[DFT-r2SCAN] Al3Nb5C [#193]: volume = 15.7 Å³ per atom
[DFT-r2SCAN] Rb2LaIO6 [R-3m]: volume = 17.8 Å³ per atom
[DFT-r2SCAN] PbGaO4B [#62]: volume = 12.3 Å³ per atom [lab value: volume = 12.14 Å³/atom (299 K, diffraction)]
[r²SCAN+rVV10] lanthanum tritelluride (LaTe3) [#63], without spin polarization: volume = 32.3 Å³ per atom
[r²SCAN+rVV10] Hf2Ti3Ge4 [Pnma]: volume = 16.6 Å³ per atom
[r²SCAN+U] Sn2MnO6 [#136]: volume = 11.1 Å³ per atom
[DFT-r2SCAN] Ga3In28BiO48 [#2], without spin polarization: volume = 12.9 Å³ per atom
[DFT-r2SCAN] VIr3 [Pm-3m]: volume = 13.8 Å³ per atom [lab value: volume = 13.85 Å³/atom (diffraction)]
[DFT-r2SCAN] D019 Ir3W: volume = 14.4 Å³ per atom [lab value: volume = 14.35 Å³/atom (diffraction)]
[r²SCAN+rVV10] Ag4Sn [I4/m]: volume = 18.1 Å³ per atom
[r²SCAN+rVV10] kesterite SnZnAg2Te4: volume = 31.6 Å³ per atom
[DFT-r2SCAN] CuHg2BSe4 [I-4]: volume = 22.4 Å³ per atom
[r²SCANh] Cu8AgAl27As18Se18 [P-4m2]: volume = 22.3 Å³ per atom
[r²SCAN+rVV10] Ba2La2O5 [Pnma]: volume = 20.4 Å³ per atom
[DFT-r2SCAN] La3PtSi3 [Imm2]: volume = 24.5 Å³ per atom
[DFT-r2SCAN] Hf7N8 [Fm-3m]: volume = 12.2 Å³ per atom
[rev-vdW-DF2] InSbSe [Pnma]: volume = 29.7 Å³ per atom
[r²SCAN+rVV10] Al5As3Se3 [Cm]: volume = 23.6 Å³ per atom
[r²SCANh] Ti7ZrCa32N32 [#1]: volume = 15.8 Å³ per atom
[r²SCAN+rVV10] La2AuSb4 [P-4m2]: volume = 28.8 Å³ per atom
[HSEsol] Mg7Ga16SnTe16Se16 [C2]: volume = 28.4 Å³ per atom
[DFT-r2SCAN] ErCoC2 [Amm2]: volume = 11.6 Å³ per atom
[DFT-r2SCAN] La2Ba2Se5 [#62]: volume = 34.3 Å³ per atom
[DFT-r2SCAN] Ga5Ir2 [#15]: volume = 16.2 Å³ per atom